| Compound | Space group | Case | measured | Method | Mean atomic volume [Å3/atom] |
|---|---|---|---|---|---|
| B₆Ta₂Ti | P6/mmm | - | - | PBEsol | 8.8 |
| AuBa₂Mg | Amm2 | - | - | LDA | 34.5 |
| La₆LuO₂Sc | Fm3̄m | - | - | rMS-RPBEl | 27.1 |
| CaSc2Au3 | P4/mmm | - | - | TM | 20.4 |
| Mo₂TaTi | Cmmm | - | - | r²SCAN+D3(BJ)-ATM | 16.1 |
| hexagonal graphite (carbon) | - | uniaxially strained by -1% along [11̄00] | unstrained C (P63/mmc): volume 8.82 Å³/atom (diffraction) | rVV10 | 8.7 |
| Ba₂Cu₃O₆Sr | C2/m | +1.6% biaxial strain parallel to (100) | - | HSE06 | 14.8 |
| Hf4RhZn | P4/mmm | +2% biaxial strain in the (001) plane | - | HSE06 | 19.7 |
| La₂Ru₃Si₆Y | C2/m | - | - | HSE06 | 18.6 |
| BiIn₂SbTe₆ | Pm | - | - | SCAN+rVV10 | 32.4 |
| CNbSnTi | P3̄m1 | - | - | optB88-vdW | 15.9 |
| BrClLuS₂Sc | Pmm2 | - | - | vdW-DF | 26.8 |